[GGA-PBEsol] CuGd2S4 (space group No. 139): crystal density = 6.108 g/cm3, average nearest-neighbor distance = 2.460 Å, unit cell dimension a = 4.334 Å, c-axis lattice parameter = 14.65 Å, mean bond length between the Gd site and its 9 nearest neighbours = 2.997 Å
[GGA-PBEsol] V3Hf2N5 (space group No. 166): heat of formation = -1.4 eV atom⁻¹
[PBE+D3(BJ)] Zn2AsBr (space group R3m): volume = 25 Å^3/atom
[PET-MAD-S 1.6 (machine-learned potential)] ordered Si0.5Ge2.5N4 (space group No. 82), -0.75% isotropic strain within the (001) plane: ΔE vs. the undeformed cell = 1.093 meV per atom, avg. in-plane stress (+ = tension) = -2.137 GPa
[optB88-vdW] BiAuF4 (space group No. 65): electron band mass = 0.68 mₑ
[BLYP] HfW3C2 (space group P63/mmc): D(E) averaged from about 0.4 eV below to about 0.4 eV above E_F = 0.733 states/eV per atom
[GGA-PBEsol] Sn2Cu3Ag3 (space group No. 25), +1.5% isotropic strain within the (001) plane: volume = 16 Å^3/atom
[GGA-PBE] ordered Mg0.2Cd0.4Zn0.4S (space group No. 160), 2 GPa: theoretical min. direct gap = 1.598 eV
[GGA-PBEsol] ordered Sn0.5Si0.125Ge0.375 (space group No. 156), -1.5% isotropic strain within the (0001) plane: ΔE vs. the undeformed cell = 5.185 meV per atom, avg. in-plane stress (+ = tension) = -1.921 GPa
[GFN1-xTB (tight binding)] TaSi3C2Ge2 (space group P3m1), at 12 GPa: volume = 13 Å^3/atom
[PET-OMat-S (machine-learned potential)] LiPSe2 (space group No. 12): bulk modulus B = 18 GPa
[GGA-PBEsol] Mn2SSe (space group R-3m), +4.5% biaxial strain in the (0001) plane, other dimensions held: theoretical min. direct gap = 0.921 eV
[GGA-PBE] silver tetrachloroaluminate (space group No. 112): elastic constant C13 = 9.08 GPa, elastic constant C33 = 14.16 GPa, elastic constant C44 = 3.00 GPa, Poisson's ratio (Voigt–Reuss–Hill average) = 0.391, aggregate compressional wave velocity V_P = 2.083 km/s, transverse sound velocity v_t of the polycrystalline aggregate = 0.880 km/s
[GGA-PBEsol] ordered InSe0.5S0.5, two-dimensional structure: unit cell dimension a = 3.920 Å, cell length b = 6.782 Å, average nearest-neighbor distance = 2.550 Å, thickness between the outermost atoms = 5.424 Å, minimum distance from Se to its nearest neighbors = 2.629 Å, d_max from Se to its first coordination shell = 2.634 Å
[DFT-LDA] SnCuO2 (space group No. 99), +1.5% strain applied along the [100] axis: D(E) averaged from about 0.2 eV below to about 0.2 eV above E_F = 0.393 states/eV per atom, mean Fermi velocity ⟨v_F⟩ = 3.650 10⁵ m/s, uniaxial tensile stress (negative in compression) = 2.135 GPa
[PET-OMat-S (machine-learned potential)] SrPtAs (space group P63/mmc): volume = 24 Å^3/atom
[r²SCAN] manganese telluride (space group No. 194): largest on-site spin moment = 4.297 μ_B; vs experimental value: ordered moment 5 μB (NiAs type, for Mn)
[GGA-PBE] Al3NPAs (space group No. 156), uniaxial [0001] strain of +1.5%, laterally clamped: average nearest-neighbor distance = 2.172 Å, minimum distance from Al to its nearest neighbors = 1.909 Å, d_max from Al to its first coordination shell = 2.485 Å
[r²SCAN] rock-salt SnAs (space group Fm-3m) (remark: doubtful): D(E) averaged from about 0.2 eV below to about 0.2 eV above E_F = 0.318 states/eV per atom
[GGA-PBE] Zr2Hf2CN2 (space group No. 160), +1.5% isotropic strain within the (0001) plane: D(E) averaged from about 0.2 eV below to about 0.2 eV above E_F = 0.438 states/eV per atom, ΔE vs. the undeformed cell = 7.757 meV per atom, avg. in-plane stress (+ = tension) = 5.847 GPa
[GGA-PBEsol] GeSi2N4 (space group Imma), +0.8% biaxial strain in the (001) plane: electron band mass = 0.32 mₑ
[GGA-PBEsol] W2InCuO8 (space group No. 15): unit cell dimension a = 9.545 Å, cell length b = 11.63 Å, c-axis lattice parameter = 4.979 Å, crystal density = 8.100 g/cm3, average nearest-neighbor distance = 1.899 Å, β (conventional cell) = 91.62 deg; vs experimental value: a = 9.658, b = 11.65, c = 4.986 Å (X-ray diffraction, on the paper's own axes)
[GGA-PBEsol] Hg7ZnSe3Te5 (space group R3m), +0.75% biaxial strain in the (0001) plane: unit cell dimension a = 4.506 Å, c-axis lattice parameter = 87.11 Å, crystal density = 7.624 g/cm3, average nearest-neighbor distance = 2.709 Å, minimum distance from Zn to its nearest neighbors = 2.635 Å, d_max from Zn to its first coordination shell = 2.706 Å
[optB88-vdW] MoNbSe2Te2 (space group No. 187), +2% isotropic strain within the (0001) plane: D(E) averaged from about 0.2 eV below to about 0.2 eV above E_F = 0.657 states/eV per atom, ΔE vs. the undeformed cell = 9.215 meV per atom, avg. in-plane stress (+ = tension) = 2.853 GPa